First-principles data

crystal	space group	case	method	bulk modulus B0 [GPa]	observed
delta-HAlO₂	Pmn2₁	(001) biaxial strain, ε = +1.5%	DFT-PBEsol	161	unstrained HAlO2 (Pmn21): bulk modulus 152 GPa (powder, static compression)
Hf	Fm-3m	-	PET-MAD-S 1.6 (machine-learned potential)	76	Hf (hcp, P63/mmc): bulk modulus 109 GPa (polycrystal, 298 K)
NiCuSn	P3m1	-	DFT-r2SCAN	104	-
LaSn₂Pb	P4/mmm	-	DFT (LDA)	66	-
beta-SnTe	-	-	DFT-PBE	41	bulk modulus 43.5 GPa (cubic, 300 K)
ZrVB₂	P4/mmm	-	SevenNet-l3i5 (machine-learned potential)	161	-
MgCu2-type SrAl₂	Fd3̄m	-	DFT-PBEsol	52	-
YGaN₂	P4̄m2	(110) biaxial strain, ε = +0.75%	DFT-PBEsol	135	-
wurtzite BP	-	at a pressure of 16 GPa	PET-OMAD-S (machine-learned potential)	222	BP (diamond-like, F-43m) at ambient pressure: bulk modulus 174 GPa
RbK₃F₄	Pm3̄m	-	DFT-PBEsol	33	-
TiVCN	P3m1	-	MACE-MPA-0 (machine-learned potential)	275	-
BeTe	F-43m	-0.5% uniaxial strain along [111]	DFT-PBEsol	62	unstrained BeTe (F-43m): bulk modulus 66.8 GPa
MgTiB₄	Pmmm	-	DFT-PBEsol	203	-
half-Heusler TiPtGe	F-43m	at 12 GPa	DFT-PBEsol	222	-
Ta₂NbN₃	P6̄m2	-	DFT-PBEsol	356	-
zinc-blende InP	F4̄3m	-	DFT-PBEsol	67	bulk modulus 71.1 GPa (zincblende, 300 K, derived from measured elastic constants, ultrasonic wave velocity)
Ag	Fm3̄m	-	DFT-PBEsol	119	bulk modulus 103.6 GPa (single crystal, from (C11+2C12)/3, ultrasonic)
Ge₃C	P4̄m2	-	DFT-PBE	92	-
CoCuAl₃	P3m1	-	DFT-r2SCAN	136	-
K₄HCl₃	Pm3̄m	-	PET-OMAD-S (machine-learned potential)	17	-
InGaAlP₃	P3m1	-	GFN1-xTB (tight binding)	71	-
Ta₂VN₃	P6̄2m	-	DFT-PBEsol	327	-
Ba₂AsCl	R3̄m	-	DFT-PBEsol	28	-
zinc-blende GaAs	F-43m	-1.5% biaxial strain in the (001) plane	DFT-PBEsol	75	unstrained GaAs (F-43m): bulk modulus 74.8 GPa